Computed values

## LiO6TaTe (R3)
DFT (PBEsol) results
bulk modulus: 114 GPa

## CuGeO3 (P-1)
r2SCAN+U+rVV10 results
bulk modulus: 188 GPa
observed: CuGeO3 (Pmma): bulk modulus = 40 GPa (energy-dispersive synchrotron X-ray diffraction)

## SeTa2Te2 (C2/m)
r2SCAN+rVV10 results
bulk modulus: 46 GPa

## O6SrW2 (C2/m)
r2SCAN+U results
bulk modulus: 98 GPa

## Ge3Sc10Te3 (P-62m)
r2SCAN meta-GGA results
bulk modulus: 82 GPa

## B6EuMn2 (Immm)
r2SCAN meta-GGA results
bulk modulus: 186 GPa

## Sr16Ni15RuO48 (P1)
r2SCAN+U results
bulk modulus: 93 GPa

## 211 MAX phase AlCNb2
r2SCAN meta-GGA results
bulk modulus: 186 GPa
observed: bulk modulus = 208 GPa (anvil cell compression)

## Ni2W (Immm)
r2SCAN meta-GGA results
bulk modulus: 277 GPa

## N3PSi (P21)
r2SCAN meta-GGA results
bulk modulus: 147 GPa

## α-SiZr
r2SCAN+rVV10 results
bulk modulus: 151 GPa

## Ag8Cd4CoSn3Se12S4 (Cm)
r2SCAN+rVV10 results
bulk modulus: 54 GPa

## MoZn3 (I4/mmm)
r2SCAN meta-GGA results
bulk modulus: 140 GPa

## n = 3 Ruddlesden-Popper Ca4O10Ti3
r2SCAN meta-GGA results
bulk modulus: 165 GPa

## CaGe3O4 (P-62c)
r2SCAN meta-GGA results
bulk modulus: 55 GPa

## osarsite (OsAsS) (P21/c)
r2SCAN+rVV10 results
bulk modulus: 190 GPa

## B2Nb2Ru (P4/mnc)
r2SCAN meta-GGA results
bulk modulus: 283 GPa

## Ag7Cu33 (P1)
r2SCAN meta-GGA results
bulk modulus: 147 GPa

## KBePO4 (Pna21)
r2SCAN meta-GGA results
bulk modulus: 62 GPa

## Ce2N3Zr (Immm)
r2SCAN meta-GGA results
bulk modulus: 160 GPa

## BLaPt2 (P6222)
r2SCAN meta-GGA results
bulk modulus: 136 GPa

## FeGe (C2/m)
r2SCAN meta-GGA results
bulk modulus: 110 GPa
observed: FeGe (cubic B20, P213): bulk modulus = 130 GPa (295 K, high-pressure synchrotron powder diffraction)

## Ga3Mo2Zn9 (P-3m1)
r2SCAN meta-GGA results
bulk modulus: 114 GPa

## Heusler AlPd2Ti
r2SCAN meta-GGA results
bulk modulus: 172 GPa

## Ag32Sn7TcSe32 (Cm)
r2SCAN+rVV10 results
bulk modulus: 43 GPa

## CuNa3O2 (Ibam)
r2SCAN meta-GGA results
bulk modulus: 57 GPa

## NbSiSm (P4/nmm)
r2SCAN meta-GGA results
bulk modulus: 98 GPa

## Bi2CoHf4 (I4/mcm)
r2SCAN meta-GGA results
bulk modulus: 91 GPa

## HgSn(BO3)2 (R-3)
r2SCAN+rVV10 results
bulk modulus: 150 GPa

## PbSb2O6-type CaSb2O6 (P-31m)
r2SCAN+rVV10 results
bulk modulus: 115 GPa

## Ti3P-type GeTa3
r2SCAN meta-GGA results
bulk modulus: 213 GPa

## Sr16Ni15PdO48 (Cm)
r2SCAN+U results
bulk modulus: 95 GPa